First-principles data

orthorhombic Rb₂Pd₃Se₄ [No. 70], (010) face, thickness t = 8.5 Å by PET-OMat-S (machine-learned potential) => surface energy γ 0.6 J m-2
trigonal Tl₃Al₃P₃SbAs₂ [No. 157], As_Tl× center (next to 1 As and 3 P), 36-atom supercell, referenced to the pure elements by PBEsol => defect formation enthalpy ΔHf 0.7 eV
cochromite (cobalt(II) chromite) by rigid-ion Morse (force field) (remark: not the ground state) => volume per atom 11 Å^3/atom; vs experiment: volume = 10.34 Å³/atom (diffraction)
HfZr2N3 [I4/mmm], (001) surface, 6.9 Å film by PBEsol (remark: doubtful: it includes the strain energy of another functional's geometry) => surface energy γ 1.7 J m-2